Simulation summary

With HSE06 hybrid DFT, we obtain for the Mg-Ta-Co compound MgTaCo₂ (Fm3̄m, no. 225) a total magnetic moment per atom of 0.32 μB/atom. With DFT (PBEsol), we obtain for NaSrTiBiO6 (F-43m) (on the lattice of NaSrZrBiO6) a computed direct gap E_g,dir of 0.351 eV. Calculations on In₄Ga₂Te₃Se₃ (P3m1, no. 156) (biaxial ε_∥ = -1.2%, (0001) plane) with HSE06+D3 yield a volume of 30.9 Å3/atom. Calculations on AgInS2 (R-3m) (at 8 GPa) with vdW-DF2 yield an electronic density of states near the Fermi level (within about 0.2 eV) of 0.176 states/eV per atom and a Fermi-surface average of v_F of 2.916 10⁵ m/s. With Stillinger-Weber (force field), we obtain for hexagonal ZnS (biaxial ε_∥ = -3%, (112̄0) plane) (remark: without LO-TO splitting) an ω_max(Γ) of 482 cm-1. In the lab, unstrained ZnS (F-43m) shows a highest zone-centre phonon of 278 cm⁻¹ (at 16 K, by Raman scattering). Calculations on WO₃ (tungsten oxide) (P4̄2₁m, no. 113) (-2.4% [001] uniaxial strain, lateral dimensions fixed) with r2SCAN meta-GGA (remark: doubtful) yield a hole eff. mass (directional harmonic avg.) of 1.697 m0. With HSE06 hybrid DFT, we obtain for the Ta-Nb-Mo compound Ta₂NbMo₃ (R3̄m, no. 166) (with the lattice vectors of Hf₂NbMo₃) a bulk modulus of 188 GPa. With SevenNet-l3i5 (machine-learned potential), we obtain for NbCo6Mo (P4/mmm) a bulk modulus of 211 GPa. With MN15-L, we obtain for TiSi3C4 (Amm2) (remark: doubtful) an effective mass of electrons of 0.42 m0. With r2SCAN+rVV10, we obtain for InAl2C (P63/mmc) (at 4 GPa) a volume of 14.2 Å3/atom. Calculations on face-centered cubic Ar (at a pressure of 2 GPa) with HSE06+D3 yield a volume of 30.8 Å3/atom. With r2SCAN meta-GGA, we obtain for Mg₂MoO₅ (magnesium molybdenum oxide) (Cmcm, no. 63) a first-shell Mg bond distance (max.) of 2.290 Å. Calculations on the Ba-Ni-Au compound Ba₄NiAu (C2/m, no. 12) with DFT-LDA yield a computed energy band gap of 0.00 eV. Calculations on In₅Ga₃As₈ (indium gallium arsenide) (C2/m, no. 12) with r2SCAN+rVV10 (remark: doubtful: it includes the strain energy of another functional's geometry) yield a formation energy of -0.11 eV/atom. Calculations on KInMo₂O₈ (potassium indium molybdenum oxide) (P3̄m1, no. 164) with DFT-LDA yield a computed energy band gap of 4.05 eV. Calculations on Zn₃N₂ (zinc nitride) (C2/m, no. 12) with r2SCAN meta-GGA yield a volume of 11.0 Å3/atom. Calculations on GeAt₂ (P6₃mc, no. 186) with HSE06 hybrid DFT yield a computed direct gap E_g,dir of 1.825 eV. Calculations on CsMnC3N3 (Fm-3m) with WC yield an electronic density of states near the Fermi level (within about 0.4 eV) of 0.230 states/eV per atom, a near-E_F spin polarization of -90.70 % and a largest local magnetic moment (spin contribution) of 1.415 Bohr magnetons. With HSE06 hybrid DFT, we obtain for the Co-Al compound Co₅Al (P4/mmm, no. 123) (remark: doubtful) a formation energy of -0.32 eV/atom. Calculations on the Rh-Co-Ag-Cu compound RhCo₃Ag₃Cu (P4̄m2, no. 115) with PET-OMat-S (machine-learned potential) yield a bulk modulus of 142 GPa. With GW (G₀W₀@r2SCAN), we obtain for MgBeMn₂Te₄ (magnesium beryllium manganese telluride) (Cm, no. 8) (remark: doubtful) a computed energy band gap of 2.79 eV. With DFT (PBEsol), we obtain for the Mg-Y compound Mg₂Y₃ (P4/mmm, no. 123) (at a pressure of 1.5 GPa) a R(589 nm) of 56.79 %, a real part of the complex refractive index at 589 nm of 2.841, an absorption index k at 589 nm of 3.398 and an absorption index k at 193 nm of 2.029. With DFT-LDA, we obtain for the Ru-Co-Cu-Al compound RuCoCu₂Al₆ (P3m1, no. 156) (remark: doubtful: it includes the strain energy of another functional's geometry) a formation energy of -0.41 eV/atom. Calculations on C₁₄H₁₀N₄S₄ (C2/m, no. 12) (ε_[001] = -3.6%, uniaxial) with r2SCAN+D3(BJ) yield a first-shell H bond distance (max.) of 1.082 Å and an average lateral strain of 0.829 %.